We ran DFT-PBE on Ga1 In1 N1 Sb1 (P3m1, No. 156) (biaxial ε∥ = +2%, (0001) plane) and found that its volume is 23 Å³/atom.

When Co3 Mg1 O4 (Pm, No. 6) is calculated with SevenNet-l3i5 (machine-learned potential), the volume is 12 Å³/atom.

We ran DFT (LDA) on rock-salt rubidium chloride (Fm-3m, No. 225) (at 3 GPa) and found that its volume is 29 Å³/atom. In experiments on RbCl (Fm-3m) at ambient pressure, the volume is 35.60 Å³/atom (diffraction).

We ran DFT-PBE on skutterudite iridium triantimonide and found that its volume is 26 Å³/atom. Experimentally, it has a volume of 24.73 Å³/atom (diffraction).

When Ni1 Si4 Ti3 (Pm, No. 6) is calculated with RPBE, the volume is 15 Å³/atom.

We ran PET-OMat-S (machine-learned potential) on Co3 Ge2 Si1 Ta3 (P-6, No. 174) and found that its volume is 14 Å³/atom.

When YNbO4 (P21) is calculated with DFT-PBEsol, the volume is 12 Å³/atom. In the lab, YNbO4 (C2/c) shows a volume of 12.36 Å³/atom (diffraction).

When Ge1 Si1 Ta1 Ti1 (Pmmm, No. 47) (biaxial ε∥ = -2%, (010) plane) is calculated with MACE-MPA-0 (machine-learned potential), the volume is 16 Å³/atom.

We ran DFT-PBEsol on Bi1 Hf2 K1 O6 (Amm2, No. 38) and found that its volume is 14 Å³/atom.

We ran DFT-PBEsol on Ga1 N3 Sc2 (P-3m1, No. 164) (biaxial ε∥ = -0.5%, (0001) plane) and found that its volume is 10 Å³/atom.

When Pb3 Se2 Te1 (P-3m1, No. 164) is calculated with PW91, the volume is 32 Å³/atom.

We ran DFT-PBE on Ag1 Cu3 O2 (Cmce, No. 64) (+2% [100] uniaxial strain) and found that its volume is 15 Å³/atom.

When O5 Ta1 V1 (Cmmm, No. 65) (at 4.5 GPa) is calculated with CHGNet 0.3.0 (machine-learned potential), the volume is 17 Å³/atom. In experiments on O5 Ta1 V1 (Pnma) at ambient pressure, the volume is 16.19 Å³/atom (diffraction).

When ordered Mg0.5Zn0.5O (P3m1, No. 156) is calculated with DFT-PBE, the volume is 12 Å³/atom.

When In2 Mg1 O6 Zn2 (R3m, No. 160) (biaxial ε∥ = +2.4%, (0001) plane) is calculated with DFT-PBE, the volume is 14 Å³/atom.

We ran PET-OMat-S (machine-learned potential) on Al2 Ga1 N1 Sb2 (P3m1, No. 156) and found that its volume is 24 Å³/atom.